Computed values

| Formula | Space group | System | Theory | Remark | Computed smallest direct band-gap energy Eg,dir [eV] | experimental value |
|---|---|---|---|---|---|---|
| rock-salt RbCl | Fm-3m | - | PBE+D3 | - | 4.99 | band gap 8.3 eV |
| olivine-type lithium magnesium phosphate | - | - | HSE06 hybrid DFT | - | 7.59 | - |
| Li2SO4·H2O | P21 | on the r2SCAN structure | QSGW with the vertex | - | 10.94 | - |
| mullite-type BiMn2O5 | - | - | B3LYP | - | 3.27 | band gap 1.2 eV (approximate value) |
| Cr2SiO4 (chromium(II) orthosilicate) | Fddd | - | r²SCAN+D4 | - | 2.41 | - |
| grossular (Ca3Al2Si3O12) | - | - | GGA-PBE | - | 5.02 | - |
| anduoite (ruthenium diarsenide) | - | - | revPBE+D3 | - | 0.85 | - |
| alpha-TeO2 | P41212 | - | RPBE | - | 2.82 | smallest direct gap 3.79 eV (alpha-TeO2 (paratellurite), powder, diffuse reflectance spectroscopy) |
| ilmenite (ferrous titanate) | - | on the r2SCAN+U structure | CAM-B3LYP | - | 5.95 | - |
| orthorhombic silicon phosphide | Cmc21 | on the r2SCAN+rVV10 structure | LC-ωPBE | - | 6.41 | band gap 1.71 eV |
| Tl3AsS4 fangite | - | - | optB86b-vdW | - | 1.38 | band gap 1.8 eV |
| tolbachite (CuCl2) | C2/m | - | HSE06 hybrid DFT | - | 3.04 | - |
| alpha-beryllium sulphate | - | - | B3LYP | - | 9.24 | - |
| calcite-type ferric borate | - | on the r2SCAN+U structure | HISS | - | 4.72 | - |
| Na2Zn3(SeO3)4 | C2/c | on the r2SCAN structure | evGW0 | - | 6.79 | - |
| A-type praseodymium sesquioxide | - | on the r2SCAN structure | HSE06 hybrid DFT | 4f levels left out | 5.54 | - |
| chalcopyrite copper aluminium diselenide | I-42d | on the r2SCAN structure | LC-ωPBE | - | 6.93 | band gap 2.67 eV (295 K) |
| copper aluminate spinel | - | - | B3LYP | - | 2.73 | - |
| PtSe2 (platinum diselenide) | P-3m1 | - | revPBE | it relaxed far from the starting structure | 1.46 | - |
| rocksalt strontium telluride | - | on the r2SCAN+rVV10 structure | r²SCANh | - | 3.40 | smallest direct gap 3.6 eV (optical spectroscopy) |
| HgF2 | Fm-3m | - | r2SCAN meta-GGA | - | 1.48 | - |
| LaCuOS (lanthanum copper oxysulfide) | P4/nmm | - | optB88-vdW | - | 1.74 | band gap 3.1 eV (ZrCuSiAs type) |
| beta-cadmium tellurite | Pnma | on the r2SCAN structure | G0W0@HSE06 | - | 4.82 | - |
| NaCl-type lithium bromide | - | on the r2SCAN structure | LC-ωPBE | - | 11.27 | optical gap 7.2 eV (lowest absorption peak) |